First-principles data

Zn3SSe2 in P-3m1 was studied in PET-MAD-S 1.6 (machine-learned potential), where its V/N equals 18 Å³ per atom.

LaSn2 in Cmce was studied in MACE-MPA-0 (machine-learned potential), where its V/N equals 30 Å³ per atom.

Sr2ZrTiO6 in Amm2 (at 2 GPa) was studied in PET-OMat-S (machine-learned potential), where its V/N equals 13 Å³ per atom.

Fe3Co in Cmmm was studied in MACE-MPA-0 (machine-learned potential), where its V/N equals 12 Å³ per atom.

Within PET-OMAD-S (machine-learned potential), Sn3SiO8 in C2/m is found to have a V/N of 11 Å³ per atom.

L12 Ni3Fe in Pm-3m was studied in BLYP, where its V/N equals 12 Å³ per atom. When Ni3Fe (Pm-3m) is measured, the volume is 11.14 Å³/atom (diffraction).

Cd3Se2Te in Cmc2_1 was studied in PET-OMAD-S+D3(BJ) (machine-learned potential), where its V/N equals 29 Å³ per atom.

Pd5CoGe3 in Amm2 was studied in PBEsol, where its V/N equals 14 Å³ per atom.